[r2SCAN meta-GGA] tetragonal lead(II) titanate, -2% uniaxial strain along [100]: lowest optical phonon at the zone centre (negative if imaginary) = 99.60 cm⁻¹, mean lattice thermal conductivity at 300 K = 6.149 W/(m K), lattice thermal conductivity across the c axis at 300 K = 7.168 W/(m K), mean lattice thermal conductivity at 300 K with a single isotope of each element = 6.163 W/(m K); vs observed: unstrained PbTiO3 (P4mm): thermal conductivity 2 W/(m K) (single crystal)
[r2SCAN meta-GGA] MnIn2S2Se2 [P1]: lowest optical phonon at the zone centre (negative if imaginary) = 70.66 cm⁻¹
[r²SCAN50] silicon(IV) sulfide [Pnnm]: computed band gap = 3.99 eV
[GGA-PBEsol] In2Al5P7 [I-4m2]: formation energy = -0.46 eV/atom
[PET-MAD-S 1.6+D3(BJ) (machine-learned potential)] 3R-MoS2 [R3m], +2% uniaxial strain along [1-100] (remark: without LO-TO splitting): highest zone-center phonon frequency = 435 cm-1; vs observed: unstrained MoS2 (P63/mmc): highest zone-centre phonon 470 cm⁻¹ (300 K, infrared reflectivity)
[MACE-MPA-0 (machine-learned potential)] MoVRuC [P-3m1]: volume = 12.2 Å³/atom
[B3LYP] C5P4 [R3c], at 1 GPa: computed band gap = 3.57 eV
[GGA-PBEsol] 2H-barium nickel trioxide, +0.75% biaxial strain in the (10-10) plane (remark: doubtful): mean electronic relative permittivity = 6.316, long-wavelength refractive index (mean over directions) = 2.513
[PBEsol+DMFT] Ti2W3C2N3 [P3m1]: largest lasting moment of a d shell in the paramagnet = 0.210 μB, largest instantaneous moment of a d shell = 1.506 μB, mass enhancement of the quasiparticles = 1.175
[GAM] Sc2InGa3N6 [P-3m1]: hole mass (harmonic mean over directions) = 0.710 m_e
[DFT-LDA] Sn2PbSi [R3m]: computed band gap = 0.00 eV
[r2SCAN meta-GGA] RbLaIn2Cl6 [R3], -0.8% biaxial strain in the (10-10) plane: energy relative to the unstrained cell = 0.037 meV/atom, mean in-plane stress, positive in tension = -0.026 GPa
[optB88-vdW] SrAg3Ga [I4mm]: density of states within about 0.2 eV of the Fermi level = 0.470 states/eV per atom
[PET-MAD-S 1.6 (machine-learned potential)] YMoN3 [Ama2]: bulk modulus = 138 GPa
[HSE12] ScLaSi2 [Amm2]: density of states within about 0.2 eV of the Fermi level = 0.496 states/eV per atom, mean Fermi velocity = 3.724 10⁵ m/s
[HSE06 hybrid DFT] NiAlP [F-43m]: Poisson's ratio (Hill average) = 0.349, longitudinal speed of sound in a polycrystal = 6.763 km/s, transverse speed of sound in a polycrystal = 3.253 km/s, elastic Debye temperature = 460.0 K
[GGA-PBEsol] VAu3 [P4/mmm] (remark: not the ground state; doubtful): computed band gap = 0.00 eV
[MS-PBEl] BaAs2B2O7 [R32]: volume = 13.3 Å³/atom
[HSE06 hybrid DFT] α-TiAu, +2.4% uniaxial strain along [001]: computed band gap = 0.00 eV
[MACE-MPA-0+D3(BJ) (machine-learned potential)] K2ZnSe2 [Ibam]: formation energy = -1.08 eV/atom
[PET-OMat-S (machine-learned potential)] Ba2AgAuAs2 [P-6m2]: lowest optical phonon at the zone centre (negative if imaginary) = 52.25 cm⁻¹
[r2SCAN meta-GGA] La6Sb3Se2S [C2/m], +1.5% uniaxial strain along [010]: volume = 32.0 Å³/atom
[MACE-MPA-0+D3(BJ) (machine-learned potential)] BaSrSe2O6 [R-3]: bulk modulus = 50 GPa
[GGA-PBEsol] ZnIn2SnN4 [I-4]: volume = 14.4 Å³/atom